Simulation summary

Fe2MnGe (space group P4/mmm) | DFT-r2SCAN | magnetization M 1.9 μB per atom; vs lab value: Fe2MnGe (hexagonal DO19, P63/mmc): saturation moment per atom = 1.255 μB (5 K, vibrating sample magnetometry)
GdAlO<sub>2</sub> (space group P4/mmm) | DFT-r2SCAN | cell volume per atom 13 Å³ per atom